First-principles data

DFT-HSE06 gives orthorhombic ordered Ge₀.₂₅Si₀.₇₅ [Pmmn] a calculated smallest direct gap of 1.295 eV.
ωB97X predicts that trigonal Mg₂CdZn₃Te₆ [P3m1] has a calculated smallest direct gap of 6.232 eV.
DFT-HSE06 gives cubic Sr₃NF₃ [Pm3̄m] a calculated smallest direct gap of 2.141 eV.
HISS predicts that rhombohedral ScAlNAs [R3m] (lattice parameters set to GaAlNAs values) (remark: doubtful) has a calculated smallest direct gap of 0.463 eV.
AM05 gives orthorhombic Sr₂HfS₄ [Pbam] a calculated smallest direct gap of 1.430 eV.
M06-HF predicts that trigonal B₂Al₄AsSb₅ [P3m1] has a calculated smallest direct gap of 4.757 eV.
WC predicts that orthorhombic ordered Mg₀.₅Cd₀.₂₅Zn₀.₂₅Te [Pmm2] ([010]–[100] shear strain: +2.25%) has a calculated smallest direct gap of 1.349 eV.
DD-PBE0 predicts that trigonal ScInAlN₃ [P3m1] (under 8 GPa) has a calculated smallest direct gap of 3.189 eV.
Experiment gives GaP (P63mc) a band gap of 2.19 eV (nanostructure, film, 10 K, photoluminescence excitation). DFT-PBEsol gives wurtzite GaP [P6₃mc] a calculated smallest direct gap of 1.296 eV.
PBE0 gives monoclinic LaAlSe₂ [P2₁] a calculated smallest direct gap of 1.954 eV, a Hill shear modulus of 38.24 GPa, an aggregate Young's modulus Y (VRH) of 93.49 GPa, a Poisson's ratio (Voigt–Reuss–Hill average) of 0.223, a longitudinal sound velocity v_l (polycrystalline) of 4.450 km s⁻¹ and a transverse wave speed c_T in a polycrystalline solid of 2.658 km s⁻¹.
mBJ gives FeB2 [Pnma] a calculated smallest direct gap of 0.819 eV.
CAM-B3LYP gives rhombohedral ordered Ga₀.₅Al₀.₅Sb [R3m] ((0001) biaxial strain, ε_∥ = +2.4%, ε_⊥ = 0) a calculated smallest direct gap of 2.650 eV.